Calculated properties

## TiWO<sub>5</sub> [Amm2], (010) plane strained biaxially by +2.4%, remaining dimensions unchanged
PBEsol+U results
energy difference ΔE with respect to the unstrained lattice: 23.10 meV/atom
half-trace of the in-plane stress tensor (compression negative): 11.20 GPa

## CrMnPSb [P3m1]
GGA-PBEsol results
enthalpy of formation: -0.13 eV/atom

## FePSe<sub>3</sub> [R-3]
rev-vdW-DF2 results
remark: doubtful: it relaxed to a cell whose proportions differ from the given one's by over 8%
DOS near E<sub>F</sub> (about ±0.2 eV): 0.616 states/eV per atom

## ZrHfO<sub>4</sub> [P-4m2], -1% (001) biaxial strain
GW (G0W0 from PBEsol) results
calculated lowest direct band-gap energy E<sub>dir</sub>: 6.175 eV

## clinocervantite (antimony dioxide), +1.6% uniaxial strain parallel to [001]
HSE06@PBE results
calculated lowest direct band-gap energy E<sub>dir</sub>: 3.391 eV
experimental value: unstrained SbO2 (Pna21): band gap = 3.26 eV (powder, UV-vis absorption at room temperature)

## Sr<sub>2</sub>TiSnO<sub>6</sub> [Fm-3m]
GGA-PBEsol results
remark: without LO-TO splitting
maximum zone-center phonon frequency (no LO-TO splitting): 822 cm-1

## TiNbO<sub>4</sub> [P2<sub>1</sub>/c], with the lattice vectors of AlNbO<sub>4</sub>
GGA-PBE results
⟨d<sub>NN</sub>⟩: 1.965 Å
average of the 6 shortest interatomic distances from the Ti site: 1.971 Å

## CdZn<sub>3</sub>S<sub>4</sub> [P4mm]
rev-vdW-DF2 results
calculated density: 4.291 g cm⁻³
⟨d<sub>NN</sub>⟩: 2.447 Å
length of lattice vector a: 6.725 Å
c-axis lattice parameter: 3.738 Å
average of the 4 shortest interatomic distances from the Zn site: 2.394 Å

## HfWN<sub>2</sub> [P-6m2], +3% uniaxial strain parallel to [1-100]
LAK results
calculated band gap E<sub>g</sub>: 0.00 eV

## PbVO2Se [P4/mmm], on the lattice of PbZrO2Se
GGA-PBE results
DOS near E<sub>F</sub> (about ±0.2 eV): 0.420 states/eV per atom
spin polarisation near the Fermi level: 93.51 %
maximum local spin moment: 1.147 Bohr magnetons

## Fe<sub>5</sub>CoSe<sub>6</sub> [P-3m1]
GGA-PBE results
volume per atom: 15.8 Å³ per atom

## Hf2ZrCN2 [Imm2], +2% biaxial strain in the (001) plane, other dimensions held
LDA results
DOS near E<sub>F</sub> (about ±0.2 eV): 0.270 states/eV per atom
energy difference ΔE with respect to the unstrained lattice: 18.93 meV/atom
half-trace of the in-plane stress tensor (compression negative): 12.65 GPa

## CoVAs2 [Pmn21]
GGA-PBEsol results
net magnetic moment μ: 0.42 μB per atom

## barium iron tantalate [P4/mmm]
LAK results
net magnetic moment μ: 0.50 μB per atom

## hexagonal GdCu<sub>5</sub>, (0001) plane strained biaxially by +2%, remaining dimensions unchanged
GGA-PBE results
N(E<sub>F</sub>): 0.659 states/eV per atom
spin polarisation near the Fermi level: 5.70 %

## TiSnS<sub>4</sub> [Cmmm], with the lattice vectors of HfSnS<sub>4</sub>
GGA-PBEsol results
remark: doubtful
DOS near E<sub>F</sub> (about ±0.2 eV): 0.151 states/eV per atom

## Tl<sub>2</sub>FeGeTe<sub>4</sub> [I-42m]
PET-OMat-S (machine-learned potential) results
frequency of the highest optical mode at Γ in the computed cell: 237.6 cm-1

## Zr<sub>4</sub>TiO<sub>10</sub> [Immm]
r²SCAN results
length of lattice vector a: 3.573 Å
b lattice parameter: 5.035 Å
c-axis lattice parameter: 17.74 Å
calculated density: 5.961 g cm⁻³
⟨d<sub>NN</sub>⟩: 2.151 Å

## In<sub>2</sub>AlAs<sub>2</sub>Sb [Imm2], -1% uniaxial strain parallel to [001]
LDA results
energy difference ΔE with respect to the unstrained lattice: 0.434 meV/atom
uniaxial stress (tension positive): -0.493 GPa

## gallium orthovanadate [Pmc2<sub>1</sub>], (001) plane strained biaxially by -3%, remaining dimensions unchanged
GGA-PBE results
energy difference ΔE with respect to the unstrained lattice: 18.75 meV/atom
half-trace of the in-plane stress tensor (compression negative): -8.912 GPa

## MoSi2-type OsAl<sub>2</sub>, -0.8% (001) biaxial strain
GGA-PBEsol results
energy difference ΔE with respect to the unstrained lattice: 2.187 meV/atom
half-trace of the in-plane stress tensor (compression negative): -3.216 GPa

## Ta<sub>2</sub>W<sub>3</sub>C<sub>2</sub>N<sub>3</sub> [P3m1], -0.5% (0001) biaxial strain
PET-OMAD-S (machine-learned potential) results
volume per atom: 10.3 Å³ per atom

## Cd<sub>2</sub>SiGeO<sub>6</sub> [R3]
GGA-PBE results
volume per atom: 11.3 Å³ per atom

## MnNi3N [P4/mmm]
LDA results
net magnetic moment μ: 0.80 μB per atom

## SnGeO<sub>2</sub> [P4mm]
GW (G0W0 from PBE) results
calculated lowest direct band-gap energy E<sub>dir</sub>: 2.721 eV

## niobium dioxide bromide [P4/mmm]
PBE0@PBE results
calculated band gap E<sub>g</sub>: 3.36 eV

## Mn<sub>2</sub>FeNi [P2/m], -0.8% (001) biaxial strain
GGA-PBE results
remark: doubtful
length of lattice vector a: 4.333 Å
b lattice parameter: 2.505 Å
c-axis lattice parameter: 4.383 Å
calculated density: 8.330 g cm⁻³
⟨d<sub>NN</sub>⟩: 2.502 Å
smallest first-neighbour distance of nickel: 2.502 Å

## CsInCl<sub>2</sub> [Cmcm], [100], [001] shear strain component = +1.5%
WC results
calculated band gap E<sub>g</sub>: 1.93 eV

## Pb<sub>3</sub>Hg<sub>2</sub>Se<sub>5</sub> [C2/m]
r²SCAN results
average of the 6 shortest interatomic distances from the Se site: 3.008 Å

## D019 yttrium trialuminide, -2.4% (0001) biaxial strain
PET-OMAD-S (machine-learned potential) results
energy difference ΔE with respect to the unstrained lattice: 8.164 meV/atom
half-trace of the in-plane stress tensor (compression negative): -2.917 GPa

## TiNbSi<sub>2</sub> [Cmmm], +2.4% (001) biaxial strain
WC results
DOS near E<sub>F</sub> (about ±0.2 eV): 0.516 states/eV per atom

## Rh<sub>3</sub>Pd<sub>2</sub>Ni<sub>2</sub> [R3m]
MACE-MPA-0 (machine-learned potential) results
bulk elastic modulus: 211 GPa